Calculated properties

crystal; space group; case; theory; cell volume per atom [Å³ per atom]; measured
ZnS (zinc sulfide); P63mc; +2% biaxial strain in the (0001) plane; SevenNet-l3i5 (machine-learned potential); 20.8; unstrained ZnS (10-layer polytype, P63mc): volume = 19.76 Å³/atom (diffraction)